DFT results

compound	space group	case	experimental value	functional	remark	calculated smallest direct gap [eV]
rock-salt LiCl	-	(110)-oriented surface, d_slab = 3.6 Å	bulk LiCl (Fm-3m): band gap 9.5 eV (approximate, exciton absorption not clearly separated, optical absorption)	LAK	-	5.900
InGaSSe	R3m	sheet, 3 layers	-	r2SCAN+D4	-	1.254
HfSSe	No. 160	two-dimensional crystal, N = 4 layers	-	PBEsol	doubtful: the gap is so narrow that the bands may be crossed or inverted	0.647
ordered InAs0.6Sb0.4	No. 160	(11-20)-oriented surface, d_slab = 6.6 Å	InAs0.6Sb0.4 (random alloy without CuPt ordering, F-43m): band gap 0.12 eV (film, 13 K, photoluminescence)	PBEsol	-	0.562
ordered InSe0.5S0.5	No. 160	two-dimensional crystal, N = 4 layers	-	LDA	-	0.664
ordered Sn0.5Ge0.5S	No. 26	two-dimensional crystal, 1-layer slab	-	rev-vdW-DF2	-	1.689
CsScF4	I-4m2	(100) surface, 12.2 Å film	-	PBE	-	5.703
ordered MoS1.5Te0.5	No. 11	two-dimensional crystal, 1-layer slab	-	HSE06	-	2.078
Ga3AlAs4	Cm	-	Ga0.75Al0.25As (alloy, F-43m): band gap 1.81 eV (film, 300 K, direct, reflectivity)	PBEsol+D3(BJ)	-	0.715
wurtzite GaAs	P63mc	(11-20) surface, 12.2 Å film	bulk GaAs (F-43m): band gap 1.43 eV (bulk)	HSE06@PBE	-	1.552
MgZn2O3	P3m1	(11-20) surface, 6.5 Å film	MgZn2O3 (alloy, P63mc): band gap 3.99 eV (film, optical transmission)	PBEsol	-	1.848
Hg2PBr	R3m	(11-20) surface, 4.3 Å film	-	revPBE	-	2.771
HfZrO4	Cmmm	(100) surface, 13.8 Å film	-	rev-vdW-DF2	-	3.603
SnBiSbTe4	R3m	sheet, 2 layers	-	HSE03	-	0.602
KInTe2	No. 140	(101)-oriented surface, d_slab = 5.7 Å	-	rSCAN	-	2.164
BiAsO4	No. 88	(001)-oriented surface, d_slab = 5.9 Å	-	PBE	-	2.741
Pb6S3SeTe2	No. 10	(110)-oriented surface, d_slab = 7.6 Å	-	LDA	-	0.749
ordered Hf0.5Ti0.5O2	-	(100) surface slab, approximately 8 Å thick	-	PBEsol	-	3.353
ScCu2InO4	No. 12	(010)-oriented surface, d_slab = 8.1 Å	-	HSEsol	-	1.960
Ga2AlSb3	P3m1	(11-20) surface, 8.8 Å film	-	HSE06@PBE	-	1.622
Zn2SSe	P3m1	(11-20) surface, 7.9 Å film	-	HSE06+D3(BJ)-ATM	-	3.304
BiSbTe3	R3m	sheet, 1 layer	-	PBE+D3	-	1.083
alpha-CdSO4	-	(100)-oriented surface, d_slab = 6.6 Å	-	HSE06@PBE	-	4.939
galena (PbS)	No. 225	(001)-oriented surface, d_slab = 15.0 Å	bulk PbS (rocksalt, Fm-3m): smallest direct gap 0.41 eV (300 K)	HSEsol	-	1.271